Compound; Symmetry; Case; experimental value; Method; Remark; Highest Γ-point phonon frequency [cm^-1]
Al4Se3S; Pm; -; -; PBE+D3(BJ); without LO-TO splitting; 470
tetragonal KGe2Br5; I4/mcm; -; -; GGA-PBEsol; without LO-TO splitting; 216
trigonal In6P5As; P3m1; -; -; GFN1-xTB (tight binding); without LO-TO splitting; 350
Co3Ni4Si4; P3m1; -; -; MACE-MPA-0 (machine-learned potential); without LO-TO splitting; 401
zinc-blende aluminum phosphide; F-43m; -; zone-centre TO phonon = 439 cm⁻¹ (sphalerite, 298 K); PET-MAD-S 1.6+D3(BJ) (machine-learned potential); without LO-TO splitting; 441
orthorhombic Ni3In5Sn3Sb; Amm2; -; -; PET-OMat-S (machine-learned potential); without LO-TO splitting; 203
Ti2MoNi; P4/mmm; -; -; GGA-PBEsol; without LO-TO splitting; 309
anatase (titanium dioxide); -; +1.2% uniaxial strain along [001]; unstrained TiO2 (anatase, I41/amd): highest zone-centre phonon = 639 cm⁻¹ (powder, Raman); PET-MAD-S 1.6 (machine-learned potential); without LO-TO splitting; 610
zinc-blende indium arsenide; F-43m; -; highest zone-centre phonon = 216.3 cm⁻¹ (Raman line scan); GGA-PBEsol; without LO-TO splitting; 209
ZrN; F-43m; on the lattice of NbN; -; PW91; without LO-TO splitting; 583
WRh; P-6m2; -; -; vdW-DF-C09; without LO-TO splitting; 189
monoclinic Hf2WGeO8; P2; -; -; PET-OMat-S (machine-learned potential); without LO-TO splitting; 823
rhombohedral RbLiTaNbO6; R3m; -; -; MACE-MPA-0 (machine-learned potential); without LO-TO splitting; 870
rhombohedral LiBiNF; R3m; -; -; PET-MAD-S 1.6+D3(BJ) (machine-learned potential); without LO-TO splitting; 525
trigonal CdZnSSe; P3m1; on the lattice of HgZnSSe; -; GGA-PBEsol; without LO-TO splitting; 292
cubic Ge3As4; I-43d; -1.6% biaxial strain in the (001) plane; -; GGA-PBEsol; without LO-TO splitting; 264
rock-salt titanium nitride; Fm-3m; +1% uniaxial strain along [001]; -; LDA; without LO-TO splitting; 557
cubic tungsten(VI) oxide; Pm-3m; -3% biaxial strain in the (110) plane, other dimensions held; -; GGA-PBEsol; without LO-TO splitting; 745
trigonal InGaSeTe; P-3m1; +1% biaxial strain in the (0001) plane; -; MACE-MPA-0+D3(BJ) (machine-learned potential); without LO-TO splitting; 247
rhombohedral Sn2SSe; R-3m; -; -; GGA-PBEsol; without LO-TO splitting; 182
Ga2AlP2Sb; P3m1; -; -; GGA-PBEsol; without LO-TO splitting; 397
tetragonal Na4MgCd; I422; -; -; PET-OMAD-S (machine-learned potential); without LO-TO splitting; 228
C40 chromium disilicide; -; +2.4% uniaxial strain along [0001], other dimensions held; CrSi2 (P6222): highest zone-centre phonon = 456 cm⁻¹ (the highest Raman-active mode, at 295 K, by Raman spectroscopy, on a single crystal); GGA-PBEsol; without LO-TO splitting; 461
byströmite (magnesium antimonate); -; +3% biaxial strain in the (001) plane, other dimensions held; -; GGA-PBE; without LO-TO splitting; 680